First-principles data

* Co₇Pt in Fm3̄m, ε_biax = +3% in the (001) plane: DFT (r2SCAN) density of states within about 0.2 eV of the Fermi level 0.811 states/eV per atom, spin polarisation near the Fermi level -67.87 %, largest spin moment on one atom 2.003 μB, mean in-plane stress, positive in tension 4.993 GPa
* Y₂TaNbO₈ in P2: DFT (r2SCAN) hole mass (harmonic mean over directions) 1.821 m_e
* Sc₄AgNi₂Mg in R3̄m: r2SCAN+rVV10 density of states within about 0.2 eV of the Fermi level 0.758 states/eV per atom
* GeBiSbTe₄, atomically thin sheet: hybrid DFT (HSE06) (remark: doubtful) ionization potential 5.45 eV
* RbTe in P-62m, at 0.5 GPa: CHGNet 0.3.0 (machine-learned potential) volume 46.6 Å³ per atom
* Sc₃Au₂Hg in P4/mmm: HSE12s calculated band gap 0.00 eV
* WTi₂S₂Se₄ in P3m1, ε_biax = -1% in the (0001) plane: PET-OMat-S+D3(BJ) (machine-learned potential) volume 20.0 Å³ per atom
* InVF₆ in Fm3̄m: AM05 spin polarisation near the Fermi level 100 %, largest spin moment on one atom 1.862 μB
* ordered Cs₀.₅Rb₀.₅O in C2/c: LAK mean electron effective mass 1.15 electron masses
* MnIrCoAl in P4/nmm, under uniaxial strain of +2.4% in the [001] direction, other dimensions fixed: DFT (PBEsol) mean distance to the nearest neighbour 2.539 Å, shortest distance from Al to its first shell of neighbours 2.557 Å, longest distance from Al to its first shell of neighbours 2.577 Å
* C3H3N7O3 in P-1, -1.6% biaxial strain in the (100) plane: r2SCAN+D3(BJ) hole mass (harmonic mean over directions) 3.635 m_e, energy relative to the unstrained cell 0.530 meV/atom, mean in-plane stress, positive in tension -0.521 GPa
* Ni3Fe in I4/mmm: PET-OMat-S (machine-learned potential) shear modulus (Hill average) 94.43 GPa, Young's modulus (Hill average) 238.8 GPa, elastic constant C11 238.6 GPa, elastic constant C12 133.8 GPa, elastic constant C13 131.7 GPa, elastic constant C33 250.9 GPa
* Sr₃Pb₅O₈ in Cm: DFT (PBEsol) volume 17.6 Å³ per atom
* AuGaS₂ in P4₂/m: DFT (PBEsol) mean electron effective mass 0.99 electron masses
* In₂Ga₃P₄As in Cm, +1% uniaxial deformation along [100]: hybrid DFT (HSE06) calculated smallest direct gap 1.616 eV, energy relative to the unstrained cell 0.840 meV/atom, uniaxial stress, positive in tension 1.351 GPa
* C15 ZrFe2 in Fd-3m: r2SCAN+SOC density of states within about 0.2 eV of the Fermi level 0.540 states/eV per atom, largest spin moment on one atom 2.255 μB, largest orbital moment on one atom, in size 0.037 μB [lab value: ordered moment 1.56 μB (MgCu2 type, for Fe)]
* ZnIrF6 in R-3: DFT (r2SCAN) largest spin moment on one atom 0.755 μB
* YCoZn₄ in F4̄3m: DFT (r2SCAN) lattice constant a 7.146 Å, density 7.452 g/cm³, mean distance to the nearest neighbour 2.654 Å, shortest distance from Co to its first shell of neighbours 2.960 Å, longest distance from Co to its first shell of neighbours 3.094 Å
* Tl₂RhF₆ in Fm3̄m, -1% uniaxial deformation along [110]: DFT (r2SCAN) net magnetic moment 0.11 μB per atom
* TiTaNi2Al4 in Pmm2: DFT (PBEsol) bulk modulus 147 GPa
* Sn₃Ge₁₂Pb in P3m1, -1% uniaxial deformation along [112̄0]: optPBE-vdW (remark: doubtful: the cell's symmetry or starting geometry may have kept it from a lower structure) energy relative to the unstrained cell 0.379 meV/atom, uniaxial stress, positive in tension -0.562 GPa
* RuN₃O₃Cl in P6₃mc: rVV10 (remark: doubtful) mean electron effective mass 7.91 electron masses
* GaBN₂ in P3m1, ε_biax = +2% in the (0001) plane: SCAN calculated smallest direct gap 3.591 eV
* ordered Ag₂In₀.₅Ga₀.₅ in Cmcm, ε_biax = -1% in the (100) plane: hybrid DFT (HSE06) volume 18.2 Å³ per atom
* SnSi3O8 in Immm, -2.25% uniaxial strain along [100]: HSE06@PBE calculated smallest direct gap 5.962 eV
* CsCdBiBr₆ in P3̄1c: PBEsol+D3(BJ) (remark: doubtful: it includes the strain energy of another functional's geometry) formation energy -1.39 eV per atom
* Pt₆Ga₈Si in R3̄: DFT (r2SCAN) density of states within about 0.4 eV of the Fermi level 0.204 states/eV per atom
* YRu₄Si₆ in I4̄2m: hybrid DFT (HSE06) density of states within about 0.4 eV of the Fermi level 0.301 states/eV per atom
* SrCaO2 in R-3m, -1% biaxial strain in the (0001) plane: DFT (r2SCAN) mean electron effective mass 0.53 electron masses
* CsInSe₃ in Cc, at the lattice parameters of CsAlSe₃: hybrid DFT (HSE06) calculated band gap 2.61 eV
* PtBi in P63/mmc, on the lattice of PtSb: DFT (r2SCAN) density of states within about 0.2 eV of the Fermi level 0.426 states/eV per atom, shear modulus (Hill average) 36.29 GPa, Young's modulus (Hill average) 102.3 GPa, elastic constant C11 219.1 GPa, elastic constant C12 181.5 GPa, elastic constant C13 153.5 GPa
* plutonium monosulphide in P6₃/mmc, starting from the NiAs-type structure: DFT (PBEsol) volume 21.6 Å³ per atom [lab value: PuS (Fm-3m): volume 21.14 Å³/atom (diffraction)]